DFT results

Task: estimate the HSE06@PBE result for the (110) surface of KF (Fm-3m) (20.6 Å film).
Answer: conduction band minimum below the vacuum level 0.75 eV

Q: What does HSE06@PBE give for the (11-20) facet of BaSrNF (R3m, #160) (5.8 Å film)?
A: The conduction band minimum below the vacuum level is 1.66 eV.

Task: estimate the PBEsol+D3(BJ) result for a (110) film of CdTe (about 12 Å thick, with Se for the outermost Te).
Answer: conduction band minimum below the vacuum level 4.49 eV

Q: What does HSE06 give for the (100) surface of rutile SnO2 (P42/mnm) (11.9 Å film)?
A: The conduction band minimum below the vacuum level is 6.22 eV.
In the lab, SnO2 (P42/mnm) shows an electron affinity of 4.8 eV.

Task: estimate the PBEsol result for a slab model of the (10-10) surface of CdSe (about 15 Å thick).
Answer: conduction band minimum below the vacuum level 4.68 eV

Q: What does vdW-DF-cx give for the (001) surface of CsGaS2-mC16 (C2/c) (8.3 Å film)?
A: The conduction band minimum below the vacuum level is 2.78 eV.

Q: What does PBE give for the (11-20) surface of AuGaSTe (R3m) (6.4 Å film)?
A: The conduction band minimum below the vacuum level is 4.51 eV.

Task: estimate the PBEsol result for the (001) facet of CaZnF$_{4}$ (I4$_{1}$/a, #88) (5.5 Å film).
Answer: conduction band minimum below the vacuum level 3.05 eV

Q: What does PBE give for the (110) facet of InP (16.6 Å film)?
A: The conduction band minimum below the vacuum level is 4.12 eV.
In the lab, it shows an electron affinity of 4.4 eV ((110) face, derived from the photoelectric threshold).

Q: What does r²SCAN+rVV10 give for the (010) facet of BaAg$_{2}$SnSe$_{4}$ (I222, #23) (11.6 Å film)?
A: The conduction band minimum below the vacuum level is 4.25 eV.

Task: estimate the LDA result for a nanosheet of Janus SnSSe (P3m1, #156) (2 layers) (remark: doubtful).
Answer: conduction band minimum below the vacuum level 5.81 eV

Task: estimate the PW91 result for the (11-20) facet of InBNP (P3m1, #156) (6.8 Å film).
Answer: conduction band minimum below the vacuum level 4.28 eV

Q: What does rev-vdW-DF2 give for the (110) facet of SnSi$_{2}$ (Imma, #74) (7.7 Å film, hydrogen-capped)?
A: The conduction band minimum below the vacuum level is 3.32 eV.

Q: What does SCAN give for the (11-20) surface of Mg2AsCl (R3m) (8.7 Å film)?
A: The conduction band minimum below the vacuum level is 4.22 eV.

Task: estimate the r²SCAN+D3(BJ) result for the (100) surface of InAgTe2 (P-421m) (7.3 Å film).
Answer: conduction band minimum below the vacuum level 4.33 eV

Q: What does HSE06@PBE give for a nanosheet of SnPtS$_{2}$Se$_{2}$ (Pm, #6) (2 layers) (remark: doubtful)?
A: The conduction band minimum below the vacuum level is 4.28 eV.

Q: What does r²SCAN+D4 give for a sheet of Sb3GaSeS3Te2 (Cm) (2 layers) (remark: doubtful)?
A: The conduction band minimum below the vacuum level is 5.55 eV.

Task: estimate the PBE0@PBE result for a nanosheet of ordered In$_{0.5}$Ga$_{0.5}$Se (P-3m1, #164) (4 layers).
Answer: conduction band minimum below the vacuum level 4.21 eV

Q: What does LDA give for a sheet of 1T-HfS2 (P-3m1) (2 layers)?
A: The conduction band minimum below the vacuum level is 5.53 eV.

Task: estimate the PBE0@PBE result for the (110) facet of AlAs (12.2 Å film).
Answer: conduction band minimum below the vacuum level 3.79 eV
In the lab, AlAs (F-43m) shows an electron affinity of 3.5 eV (approximate value).

Task: estimate the revTPSS result for a nanosheet of ordered GeS$_{0.25}$Se$_{0.75}$.
Answer: conduction band minimum below the vacuum level 3.26 eV

Q: What does r2SCAN give for the (110) facet of CsCl-type CsH (13.6 Å film)?
A: The conduction band minimum below the vacuum level is 0.36 eV.

Q: What does PBE+D3 give for a nanosheet of InGaSeTe (R3m, #160) (2 layers) (remark: doubtful)?
A: The conduction band minimum below the vacuum level is 4.52 eV.

Q: What does r2SCAN give for a nanosheet of WSSe (R3m, #160) (1 layer) (remark: doubtful)?
A: The conduction band minimum below the vacuum level is 4.04 eV.

Task: estimate the PBE+D3(BJ) result for the (100) facet of ordered Ga$_{0.5}$Al$_{0.5}$N (Pmn2$_{1}$, #31) (4.7 Å film).
Answer: conduction band minimum below the vacuum level 3.80 eV

Q: What does PBE0@PBE give for the (110) facet of chalcopyrite AgGaSe$_{2}$ (8.4 Å film)?
A: The conduction band minimum below the vacuum level is 3.67 eV.

Task: estimate the PBE result for the (10-11) surface of Li2ZrN2 (P-3m1) (10.0 Å film).
Answer: conduction band minimum below the vacuum level 2.29 eV

Q: What does r2SCAN give for the (001) facet of B1 RbF (17.2 Å film)?
A: The conduction band minimum below the vacuum level is 0.37 eV.

Task: estimate the PBEsol result for the (100) surface of orthorhombic ZnSiN2 (Pna21) (10.5 Å film).
Answer: conduction band minimum below the vacuum level 3.56 eV

Task: estimate the PBEsol result for the (001) surface of ZrO2 (Pnma) (19.4 Å film).
Answer: conduction band minimum below the vacuum level 2.42 eV
In experiments on ZrO2 (phase not stated), the electron affinity is 2.07 eV.

Q: What does PBEsol give for the (010) facet of MgSc$_{2}$GeO$_{6}$ (P2$_{1}$/c, #14) (5.3 Å film)?
A: The conduction band minimum below the vacuum level is 2.95 eV.

Task: estimate the r²SCAN+D3(BJ) result for a two-dimensional structure of Sb2SSeTe (Pm, No. 6) (2 layers) (remark: doubtful).
Answer: conduction band minimum below the vacuum level 4.35 eV